Computed values

Q: What does r2SCAN+rVV10 give for InSb₃O₆ (space group R-3)?
A: The mean atomic volume is 16 Å³ per atom.

Q: What does RPA, on RPBE's structures give for the (0001) surface of Zr2AlC MAX phase (space group P63/mmc) (sites: 2)?
A: The CO adsorption energy E_ads calculated within the random-phase approximation (RPA) is -2.49 eV.

Task: estimate the r2SCAN result for the rhombohedral TiBaO₃ (11-20) surface.
Answer: surface energy per unit area 1.2 J/m^2

Q: What does r2SCAN0 give for calcium zirconium tungsten oxide (Ca₁₆Zr₁₅WO₄₈) (space group P-1)?
A: The theoretical density is 4.85 g/cm3 and the ΔE vs. competing phases is 12 meV atom⁻¹.

Q: What does PBEsol give for Ti5Nb (space group Cm)?
A: The mean atomic volume is 17 Å³ per atom.

Task: estimate the r2SCAN result for the NaTiO₄B (211) surface (space group Pnma).
Answer: surface energy per unit area 0.7 J/m^2

Task: estimate the r2SCAN result for the (100) face of titanium zinc nitride (Ti₃Zn₃N) (space group Fd-3m).
Answer: surface energy per unit area 2.1 J/m^2

Q: What does optB86b-vdW give for Ba2HgO2Cl2 (space group C2/m)?
A: The theoretical density is 5.61 g/cm3 and the ΔE vs. competing phases is -51 meV atom⁻¹.

Q: What does the study of a defect in HSE06 (with r2SCAN+rVV10's lattice and size correction) give for an oxygen-on-fluorine substitution in indium fluoride (InF) (space group Pbcm)?
A: The donor ionisation energy EC − ED calculated with HSE06 is 0.83 eV, the defect acceptor ionization energy EA − EV calculated with HSE06 is 0.05 eV and the ionisation energy of the defect's deepest level with respect to the nearer band edge (HSE06) is 0.05 eV.

Measurements on PbTe (Fm-3m) find a volume of 33.61 Å³/atom (298 K, diffraction).
Q: What does HSEsol give for zinc-blende PbTe (spin-restricted)?
A: The mean atomic volume is 47 Å³ per atom.

Task: estimate the r2SCAN+rVV10 result for BeIn2Te4 (space group I-4).
Answer: theoretical density 5.62 g/cm3, ΔE vs. competing phases -4 meV atom⁻¹ and E_coh per atom 3.18 eV atom⁻¹

Task: estimate the r2SCAN+rVV10, against HSE06's band edges result for a chromium-on-tin substitution in tin oxide (Sn₃O₄) (space group P2₁/c).
Answer: energy of the defect's acceptor level (E_VBM = 0) 0.60 eV and energy separation between the deepest defect level and the nearest band edge 0.60 eV